r2SCAN+SOC predicts that Sc$_2$HfPt$_3$ (Immm, orthorhombic) has an average DOS within approximately ±0.2 eV of the Fermi level of 0.431 states/eV per atom. DFT (LDA) predicts that ZnP$_2$ (I4$_1$22, tetragonal) has a harmonic mean of the directional hole effective masses of 0.248 m0. Experiment gives ZnP2 (P21/c) a hole mass of 4.27 m_e (along a, exciton reflectivity and transmission spectra). HSE12s predicts that Cs4Mg2Cd2As3P (Fmm2) has a calculated E$_g$^dir of 1.401 eV. DFT-PBEsol predicts that Sn7Se5Te2 (R-3m) (on the lattice of Pb7Se5Te2) has a calculated E$_g$ of 0.00 eV.